YCdNS (R-3m) / rVV10 / volume: 20.0 Å³/atom
common salt (NaCl) (P6_3/mmc, #194) / PBEsol / volume: 26.9 Å³/atom; vs experimental value: NaCl (Fm-3m): volume = 22.42 Å³/atom (295 K, diffraction)
MoSi2-type Ti2Pd (I4/mmm, #139) / r²SCAN-L / volume: 16.1 Å³/atom; vs experimental value: volume = 16.00 Å³/atom (diffraction)
HfMoN (P4/nmm, #129) / HSE06 / volume: 13.0 Å³/atom